Computed values

crystal & symmetry & system & theory & remark & result & experimental value \\
\hline
CsAgPtF6 & P312 & on the lattice of RbAgPtF6 & DFT-r2SCAN & - & elastic constant C11 51.91 GPa; elastic constant C12 60.22 GPa; elastic constant C13 31.99 GPa; elastic constant C33 27.14 GPa; elastic constant C44 16.92 GPa & - \\
monoclinic InLuSr$_2$Te$_4$ & P2/m, No. 10 & P = 1 GPa & DFT-HSE06 & - & calculated band gap 0.3 eV & - \\
rhombohedral In$_7$Te$_{10}$ & R32, No. 155 & - & DFT-r2SCAN & - & volume 38 Å³/atom & volume = 35.52 Å³/atom (diffraction) \\
trigonal ZnCoBa$_2$O$_2$S$_2$ & P3m1, No. 156 & cell parameters taken from Sr$_2$CoZnO$_2$S$_2$ & TPSS & - & largest spin moment on one atom 2.158 μB & - \\
TiMn4Mo5 & P4/mmm & - & PBEsol+DMFT & doubtful: the result may owe much to the strain of another method's geometry & largest lasting moment of a d shell in the paramagnet 1.447 μB; largest instantaneous moment of a d shell 2.385 μB; mass enhancement of the quasiparticles 2.324 & - \\
monoclinic Sn$_2$Ni$_3$Cu$_3$ & Pm, No. 6 & - & r2SCAN-L & - & calculated band gap 0.0 eV & - \\
monoclinic C$_{14}$H$_{20}$CuF$_{12}$N$_2$O$_2$ & P2/c, No. 13 & P = 1.5 GPa & DFT-r2SCAN & - & largest spin moment on one atom 0.617 μB & - \\
orthorhombic BiLiK$_2$ & Cmcm, No. 63 & - & optPBE-vdW & - & hole mass (harmonic mean over directions) 1.431 m_e; shear modulus (Hill average) 8.18 GPa; Young's modulus (Hill average) 20.55 GPa; Poisson's ratio (Hill average) 0.256; longitudinal speed of sound in a polycrystal 2.770 km/s & - \\
rhombohedral Co$_3$NbSi$_4$ & R3, No. 146 & - & PET-OMat-S (machine-learned potential) & without LO-TO splitting & highest zone-center phonon frequency 425 cm-1 & - \\
TiMn2S6 & C2/m & at 2 GPa & rev-vdW-DF2 & - & longest distance from Ti to its first shell of neighbours 2.401 Å; change in volume -5.019 % & - \\
TiNi3Ge2 & P63/mmc & - & DFT-PBEsol & - & density of states within about 0.4 eV of the Fermi level 0.706 states/eV per atom & - \\
epsilon-titanium(II) oxide & - & - & LAK & - & volume 11 Å³/atom & TiO (Fm-3m): volume = 9.89 Å³/atom (diffraction) \\